Ce3Pd5Si (Imma): theory against experiment

Volume. Calculations give 20.32 Å³/atom with r²SCAN. In the lab it is 20.23 Å³/atom (diffraction).